First-principles data

According to LDA, Al2 Ga2 Se5 Te1 (space group Cm, #8) has an average volume per atom of 23.0 Å³/atom. At the TASK level, V (space group Im-3m) (+1.5% uniaxial strain along [111], other dimensions held) shows an electronic DOS in a window of about ±0.2 eV centered on the Fermi energy of 1.629 states/eV per atom, an average vF of 4.244 10⁵ m/s, an orientationally averaged unscreened plasma frequency of 8.247 eV, an in-plane Drude plasma frequency of 8.212 eV, a ħω_p,c of 8.316 eV and a product of resistivity and electron mean free path, averaged over directions of 3.586 10⁻¹⁶ Ω m². As measured, unstrained V (Im-3m) has a plasma energy of 5.29 eV (from infrared Drude fit, optical), a plasma energy of 5.16 eV (Drude fit by eye to infrared optical constants) and a plasma energy of 4.9 eV (295 K, Drude fit).